Compound  Symmetry  Functional  Result  observed
CaCu5-type ThFe5  -  r2SCAN  transport spin polarization (negative if minority spins dominate) 10 %  -
Li2SrCd2  I4/mmm  r2SCAN+rVV10  magnetic moment per atom 0.00 μB per atom  -
LiCa2Al3  R-3m  r2SCAN  width of the photon-energy interval showing hyperbolic behaviour 0.00 eV; C*ab 5; CIE 1976 lightness (L*) 81; a* (+ red, − green) 5; yellowness (b*) 2; minimum plasma frequency over polarization directions 3.53 eV  -
ordered Cs0.2Na0.2Li0.6Cl  Pm, #6  PBE0  theoretical VBM–CBM gap 7.22 eV  -
NbOF3  Imm2  HSE06  theoretical VBM–CBM gap 5.25 eV  -
NbBO4  I41/a  HSE06  theoretical smallest direct gap 4.10 eV  -
ScCuCdP2  P3m1, #156  HSE06 with spin-orbit coupling  minimum direct gap minus fundamental gap from HSE06 with spin-orbit coupling 1.07 eV; Eg(HSE06) − Eg(HSE06+SOC) 0.00 eV  -
Cu2HgIn3  Pmma, #51  PBEsol, at 300 K with vibrations  atomic volume at 300 K with phonon contributions (PBEsol) 20.57 A^3/atom  -
ordered Na0.5Li0.5NbO3  Pc, #7  evGW0  theoretical VBM–CBM gap 5.21 eV  -
NaMgAs  P4/nmm, #129  r2SCAN  density 2.98 g cm⁻³; ΔE vs. competing phases -97 meV per atom; cohesive energy (E_coh) 2.68 eV/atom  -
I-Cu2WS4  -  HSE06 with spin-orbit coupling  theoretical VBM–CBM gap 2.31 eV  optical gap 2.1 eV (roughly, at an unstated temperature, by diffuse reflectance, on a powder)
Pb2TeO5  C2/c, #15  HSE06  optical permittivity ε_opt 4.92; lowest zone-centre optical mode frequency 37 cm^-1; highest optical phonon frequency for q → 0 including the nonanalytic term 726 cm^-1  -
KNdBi6  Fm-3m, #225  r2SCAN+rVV10  heat of formation -0.36 eV/atom  -
KScCr2O8  C2/m, #12  r2SCAN  magnetic moment per atom 0.00 μB per atom  -
KCaI3  Pnma, #62  G0W0 with spin-orbit coupling  theoretical VBM–CBM gap 6.35 eV  -
Sr7ClF13  P3, #143  HSE06  theoretical VBM–CBM gap 7.75 eV  -